[DFT-PBEsol] CsW3O9 [P6/mmm], +0.5% uniaxial strain along [0001]: mean transverse normal strain = -0.040 %
[PET-OMat-S (machine-learned potential)] MnFeCoNi5 [Pmm2], +3.6% biaxial strain in the (001) plane: V/N = 11.4 Å³ per atom
[SevenNet-l3i5 (machine-learned potential)] tetragonal Ir1 Pd3 Si4 [P4mm]: V/N = 14.5 Å³ per atom
[DFT-PBEsol] hexagonal Al1 Ge1 In1 [P6₃/mmc], at a pressure of 2 GPa: change in cell volume = -4.540 %
[DFT (LDA)] rock-salt HfC [Fm3̄m]: DOS within ~0.2 eV of E_F = 0.144 states/eV per atom, Voigt–Reuss–Hill shear modulus = 199.7 GPa, Hill-averaged Young's modulus = 480.3 GPa, elastic stiffness c11 = 585.1 GPa, elastic stiffness c12 = 111.1 GPa, elastic stiffness c44 = 178.1 GPa [experimental value: shear modulus = 179 GPa (rock salt), Young's modulus = 424 GPa (rock salt), C11 = 500 GPa, C12 = 114 GPa (B1 NaCl, 298 K), C44 = 180 GPa]
[DFT-PBEsol] Al2GaN3 [Pm]: V/N = 10.8 Å³ per atom
[RPBE] Sc2O2Se [I4/mmm]: formation energy from the elements = -2.73 eV atom⁻¹
[PBE+U] orthorhombic Eu1 Ge1 Mg1 [Pnma]: lattice parameter a = 7.782 Å, unit-cell parameter b = 4.602 Å, unit cell dimension c = 8.504 Å
[DFT-PBEsol] monoclinic Cu5 Mg3 O8 [Pm]: DOS within ~0.4 eV of E_F = 0.727 states/eV per atom, spin polarization ratio near the Fermi energy = -14.08 %, maximum atom-resolved spin moment = 0.385 Bohr magnetons
[DFT-PBE] Al2CS [R3m], -1% biaxial strain in the (0001) plane (remark: without LO-TO splitting): maximum zone-center phonon frequency (no LO-TO splitting) = 720 cm^-1
[DFT-PBE] rhombohedral Ge1 Sn1 Te2 [R3̄m]: V/N = 29.9 Å³ per atom
[PET-MAD-S 1.6+D3(BJ) (machine-learned potential)] zinc-blende ZnSe [F4̄3m]: V/N = 22.3 Å³ per atom [experimental value: volume = 22.55 Å³/atom (diffraction)]
[DFT-HSE06] Hf2GeTiO8 [Pm], on the lattice of Hf2ZrTiO8: calculated bandgap energy = 4.59 eV
[DFT (LDA)] orthorhombic Si1 Zr1 [Cmmm]: V/N = 17.2 Å³ per atom [experimental value: Si1 Zr1 (Cmcm): volume = 17.49 Å³/atom (diffraction)]
[rev-vdW-DF2] monoclinic Ge2 S1 Se1 [P2₁/m], uniaxially strained by +0.75% along [010]: V/N = 22.2 Å³ per atom
[DFT-PBEsol] trigonal F1 Li2 [P3̄m1], using the Ag₂F cell parameters: DOS within ~0.2 eV of E_F = 0.147 states/eV per atom